DFT results

Lu2CdS4 (space group Fd-3m), -0.8% biaxial strain in the (001) plane by DFT-PBE => volume 24 Å³/atom; vs expt.: unstrained Lu2CdS4 (Fd-3m): volume 23.41 Å³/atom (diffraction)
alpha-cristobalite SiO₂, +1.5% biaxial strain in the (001) plane by DFT-PBEsol => volume 15 Å³/atom; vs expt.: unstrained SiO2 (P41212): volume 14.40 Å³/atom (338 K, diffraction)
ordered GaP₀.₅As₀.₅ (space group No. 156) by DFT (LDA) => volume 21 Å³/atom
ordered K₀.₅Na₀.₅Pt₂Se₁.₅S₁.₅ (space group No. 8), +1.6% biaxial strain in the (001) plane by PET-OMAD-S+D3(BJ) (machine-learned potential) => volume 21 Å³/atom